With r2SCAN+U, we obtain for hexagonal FeGaBP3O12 (P6_3, no. 173) a largest atom-resolved magnetic moment of 4.00 Bohr magnetons, a net magnetization of 0.00 T and an energy change from FM to the most stable non-FM ordering of -8 meV per magnetic atom.
Calculations on orthorhombic nickel(II) molybdate (Cmcm, no. 63) with r2SCAN+U yield a largest atom-resolved magnetic moment of 1.70 Bohr magnetons, a net magnetization of 0.00 T and an energy change from FM to the most stable non-FM ordering of -3 meV per magnetic atom. Experimentally, NiMoO4 (C2/m) has an ordered moment of 1.62 μB (for Ni, 1.5 K, neutron powder diffraction).